crystal	space group	measured	method	theoretical E_gap [eV]
barium zinc fluoride BaZnF4	Cmc21	-	HSE06 hybrid DFT	7.03
CrSbSe3	Pnma	band gap = 0.7 eV (polycrystal, resistivity against temperature)	HSE06 hybrid DFT	1.24